| crystal | symmetry | case | functional | remark | result | expt. |
|---|---|---|---|---|---|---|
| zinc-blende ZnSe | F-43m | -0.75% biaxial strain in the (110) plane | HSE06@PBE | - | theoretical min. direct gap 2.378 eV | unstrained ZnSe (F-43m): band gap = 2.58 eV (298 K) |
| Li-Hf-Zr compound LiHfZr$_2$ | #25 | at 4.5 GPa | DFT-PBEsol | - | lattice parameter a 2.977 Å; length of lattice vector b 4.943 Å; cell length c 5.363 Å; calculated density 7.740 g cm⁻³; mean nearest-neighbour distance 2.977 Å; minimum first-shell distance around Hf 2.977 Å | - |
| Bi$_2$FeAlO$_6$ (bismuth iron aluminum oxide) | #12 | - | LDA+U | - | density of states N(E) averaged over approximately E$_F$ ± 0.2 eV 0.047 states/eV per atom; near-E$_F$ spin polarization 2.10 % | - |
| TaReMoP3 | Amm2 | - | PET-OMat-S (machine-learned potential) | - | G$_{VRH}$ 119.7 GPa; Hill-averaged Young's modulus 301.6 GPa; ν$_{VRH}$ 0.260; aggregate compressional wave velocity V$_P$ 5.968 km s⁻¹; aggregate shear-wave velocity V$_S$ 3.398 km s⁻¹; θ$_D$^el 457.5 K | - |
| Al$_3$Sb$_2$As | #156 | - | r2SCAN+D3(BJ) | - | hole effective mass m$_h$* harmonically averaged over directions 0.226 m_e | - |
| Fe-Pt-Ni compound Fe$_2$PtNi | #47 | - | SCAN | - | magnetization M 1.7 μ_B/atom | - |
| ScTiBiAlO$_6$ | #146 | -1.6% biaxial strain in the (0001) plane | DFT-PBEsol | - | strain perpendicular to the (0001) plane 3.941 % | - |
| ordered Si$_{0.5}$Sn$_{0.5}$ | #221 | - | DFT-PBEsol | - | density of states N(E) averaged over approximately E$_F$ ± 0.2 eV 0.559 states/eV per atom; Fermi velocity averaged over the Fermi surface 13.57 10⁵ m/s | - |
| LaLuO$_3$ (lanthanum lutetium oxide) | #156 | +6.75% shear strain between [0001] and [1-100] | DFT-PBE | - | theoretical band gap 4.1 eV | unstrained LaLuO3 (perovskite, Pnma): optical gap = 5.6 eV |
| cubic CaF$_2$ | - | -1% biaxial strain in the (001) plane | SevenNet-0+D3(BJ) (machine-learned potential) | - | V/N 13 A^3/atom | unstrained CaF2 (Fm-3m): volume = 13.59 Å³/atom (diffraction) |
| ordered PbSe$_{0.5}$Te$_{0.5}$ | #74 | - | DFT-PBEsol | - | total energy with respect to the R$\bar{3}$m-ordered phase 13.87 meV atom⁻¹ | - |
| WAs (tungsten arsenide) | #186 | - | DFT (LDA) | doubtful: it includes the strain energy of another functional's geometry | ΔH$_f$ 0.4 eV per atom | - |